Simulation summary

Calculations on NaCl-type LaN with PBE yield a volume of 19 Å³ per atom. Experimentally, it has a volume of 18.50 Å³/atom (diffraction). Calculations on orthorhombic KLaRu2O6 [Amm2] (+3.6% biaxial strain in the (001) plane) with MACE-MPA-0 (machine-learned potential) yield a volume of 13 Å³ per atom. Calculations on monoclinic ordered Ge0.375Si0.625 [Pm] (-1.6% uniaxial strain along [100]) with Tersoff (force field) yield a volume of 21 Å³ per atom. With PBE, we obtain for orthorhombic Ba3Ti2ZrO9 [Cmmm] (-2.4% biaxial strain in the (001) plane) a volume of 13 Å³ per atom. With PBE, we obtain for calcite-type VBO3 [R-3c] (no spin) a volume of 9 Å³ per atom. Measurements on VBO3 (R-3c) find a volume of 8.64 Å³/atom (diffraction). Calculations on hexagonal InAuTe [P6_3/mmc] with optB88-vdW yield a volume of 30 Å³ per atom. Calculations on PbGdV2O5 [P4/mmm] with CHGNet 0.3.0 (machine-learned potential) yield a volume of 14 Å³ per atom. With PBEsol, we obtain for cubic Li6NBr3 [Fm-3m] a volume of 18 Å³ per atom. When it is measured, the volume is 17.59 Å³/atom (diffraction). Calculations on wurtzite BSb with PBEsol yield a volume of 18 Å³ per atom. With PBEsol, we obtain for tetragonal MoFeGa [I4mm] (+1.2% uniaxial strain along [001]) (remark: doubtful) a volume of 13 Å³ per atom. Calculations on rhombohedral ordered ZnS0.2Te0.8 [R3m] with Stillinger-Weber (force field) yield a volume of 27 Å³ per atom. With PET-OMat-S+D3(BJ) (machine-learned potential), we obtain for hexagonal CrSi2 (-1.2% uniaxial strain along [0001]) a volume of 11 Å³ per atom. When unstrained CrSi2 (P6422) is measured, the volume is 12.02 Å³/atom (diffraction). With PBE, we obtain for Cr2Ru2Al3B2 [P4/mmm] a volume of 12 Å³ per atom. With optB86b-vdW, we obtain for orthorhombic PdNiGeSi [Pmm2] (at 1.5 GPa) a volume of 14 Å³ per atom. Calculations on monoclinic Ti3VSi3Ge [Pm] (+1% biaxial strain in the (010) plane) with PBEsol yield a volume of 14 Å³ per atom. With PET-OMAD-S (machine-learned potential), we obtain for Al (-2% uniaxial strain along [111]) a volume of 16 Å³ per atom. Experiment gives unstrained Al (Fm-3m) a volume of 16.60 Å³/atom (diffraction). Calculations on 1T-SnSe2 [P-3m1] with PBE+D3(BJ) yield a volume of 26 Å³ per atom. Experimentally, it has a volume of 25.73 Å³/atom (diffraction). With PBEsol, we obtain for orthorhombic ordered NaTa0.5Nb0.5O3 [Pmm2] a volume of 12 Å³ per atom. With rev-vdW-DF2, we obtain for trigonal ordered Ga0.75Al0.25As [P3m1] a volume of 24 Å³ per atom. Calculations on WMo3S6Se2 [P3m1] (+3% biaxial strain in the (0001) plane) with PET-OMAD-S+D3(BJ) (machine-learned potential) yield a volume of 18 Å³ per atom. With PBEsol, we obtain for rhombohedral ordered PbS0.5Se0.5 [R-3m] (+3% biaxial strain in the (0001) plane) a volume of 28 Å³ per atom. With PBEsol, we obtain for orthorhombic Y2Sc2InGa2N7 [Imm2] (-1% biaxial strain in the (010) plane) a volume of 12 Å³ per atom. With PBE, we obtain for tetragonal ordered In0.75Ga0.25S [I422] (at 0.5 GPa) a volume of 25 Å³ per atom. Calculations on cubic V6Co6B [Fd-3m] with PBE yield a volume of 12 Å³ per atom.